DFT results

Compound, Symmetry, Method, Incompressibility [GPa], observed
KAt, Fm-3m, r2SCAN+rVV10, 13, -
Sc2PdCu, P4/mmm, DFT (r2SCAN), 108, -
BaGa2Ge2O8, C2/c, DFT (r2SCAN), 74, -
GeSe, R-3m, r2SCAN+rVV10, 33, GeSe (Pnma): bulk modulus = 37.9 GPa